First-principles data

- YbHCl (P4/nmm): r²SCAN volume 16 Å^3/atom
- CoVHf (Cmcm): r²SCAN volume 15 Å^3/atom
- trigonal MnC₆I₂ (P3̄m1): r2SCAN+rVV10 volume 18 Å^3/atom
- MnLaGeH (P4/nmm): r²SCAN volume 18 Å^3/atom
- BaFe2N3 (Cmc21): r²SCAN volume 14 Å^3/atom
- B2 GaCo (Pm-3m): r2SCAN+rVV10 volume 12 Å^3/atom [experimental value: volume 11.98 Å³/atom (diffraction)]
- Y2MnFe2Si5 (P4/mnc): GGA-PBEsol volume 14 Å^3/atom
- Mn$_5$As$_2$Se$_2$ (Cccm): r²SCAN volume 22 Å^3/atom
- Co$_2$O$_3$ (R-3c), NSP calculation: GGA-PBE volume 9 Å^3/atom
- AuNa$_2$RbO$_2$ (Pnnm): r²SCAN volume 19 Å^3/atom [experimental value: volume 18.90 Å³/atom (diffraction)]
- Fe$_3$CoLi$_4$O$_8$ (P-4m2): r2SCAN+U volume 9 Å^3/atom
- FeCs$_3$Cl$_4$F$_2$ (P4/mmm): r2SCAN+U+rVV10 volume 27 Å^3/atom
- Al$_4$GaSc$_4$Ce (R-3m): r²SCAN volume 20 Å^3/atom
- V2O5 (I41): r²SCAN volume 23 Å^3/atom [experimental value: V2O5 (Pmmn): volume 12.80 Å³/atom (292 K, diffraction)]
- sulvanite-type Cu3TaSe4 (P-43m): r2SCANh volume 23 Å^3/atom
- NaAlC$_2$O$_6$ (R3): r²SCAN volume 10 Å^3/atom
- Li2Ni3AsO8 (R-3): r2SCAN+U volume 10 Å^3/atom
- CoKCl$_4$ (C2/c): r²SCAN volume 26 Å^3/atom
- MoN (P63mc), no spin: r²SCAN volume 11 Å^3/atom
- Cu2SeS3 (Pm): r2SCAN+rVV10 volume 17 Å^3/atom
- OsSb$_2$Te (P-1): r2SCAN+rVV10 volume 25 Å^3/atom
- Mn2FeIrAs2 (P-4m2): r²SCAN volume 15 Å^3/atom
- Mn$_2$KO$_4$ (C2/m): GGA-PBE volume 13 Å^3/atom
- CrTe$_2$ (Fd-3m): r²SCAN volume 27 Å^3/atom
- Pd$_3$Li$_2$As$_2$O$_{12}$ (P2/m): r²SCAN volume 12 Å^3/atom
- TlIrGe$_4$ (I4/mcm): r²SCAN volume 22 Å^3/atom
- PtPaGe (P-6m2): r²SCAN volume 20 Å^3/atom
- KSb$_2$Se$_4$ (P-1): r2SCAN+rVV10 volume 29 Å^3/atom
- BeTi$_2$B$_4$ (Immm): r²SCAN volume 9 Å^3/atom
- Ga$_5$Co$_6$Ge$_3$ (R3m): r²SCAN volume 13 Å^3/atom
- BaGe$_2$S$_5$ (C2): r2SCANh volume 25 Å^3/atom [experimental value: BaGe2S5 (Fd-3m): volume 25.84 Å³/atom (diffraction)]
- Cu$_2$RbI$_3$ (Cmcm): r²SCAN volume 35 Å^3/atom